Formula, Symmetry, Case, Functional, Remark, Result, measured
La2NiCu2, C2/m, "(20-1) surface, no spin", r2SCAN, -, surface energy per unit area 0.9 J/m², -
CuSi17As3, Pm, non-spin-polarized, r2SCAN, -, atomic volume 21 Å^3/atom, -
La2Ni3, R-3m, -, r2SCAN, -, heat of formation -0.2 eV/atom, -
Sr2CaHgMo4O16, P-4, -, HSE06, -, computed fundamental gap including spin–orbit effects 3.47 eV, -
PrNi2As2, P4/nmm, "(100) surface, no spin", r2SCAN, -, surface energy per unit area 1.1 J/m², -
GeNb3S6, P6322, -, r2SCAN+rVV10, -, atomic volume 20 Å^3/atom, GeNb3S6 (P63/mcm): volume 19.47 Å³/atom (diffraction)
chalcopyrite AgGaSe2, I-42d, (110) surface, the study of adsorption in HSE06+D4 (starting from r2SCAN+rVV10's structures), -, HSE06+D4 adsorption energy of oxygen 2.02 eV; HSE06+D4 adsorption energy of sulfur 0.60 eV; HSE06+D4 adsorption energy difference (O minus S) 1.42 eV, -
CrB-type ThIr, -, elements: metals, r2SCAN, another defect is cheaper, minimum site-exchange energy of two unlike atoms 6.45 eV, -
Hf2Sn, C2/m, (111) surface, r2SCAN, -, surface energy per unit area 1.5 J/m², -
KMnS2, C2/c, start: r²SCAN, DFT (r2SCAN), -, band gap of the r2SCAN starting point for G0W0 0.71 eV, -
GaAlAs2, P63mc, -, "r2SCAN+rVV10, with faces that a learned potential relaxed and DFT didn't", -, "nanoparticle formation energy ΔE_f at a size of 5 nm, using slab models relaxed only with a machine-learned interatomic potential -0.339 eV/atom", -
Be2SnSiAs4, Pc, (100) surface, r2SCAN, -, surface energy per unit area 0.8 J/m², -
Ba3NTe(010) slab, Cmcm, -, r2SCAN, -, surface energy per unit area 0.1 J/m², -
TaZnGa2, P4/mmm, -, r2SCAN, -, incompressibility 139 GPa, -
NaAlO2, I-42d, -, r2SCAN, -, computed minimum direct band gap 5.07 eV, -
Cu3S2, R-3m, "(0001) surface, slab: large", "learned potential, on a structure that it relaxed and DFT didn't", -, hydrogen adsorption energy predicted by a machine-learning interatomic potential on a structure optimised by the potential rather than by DFT 0.12 eV, -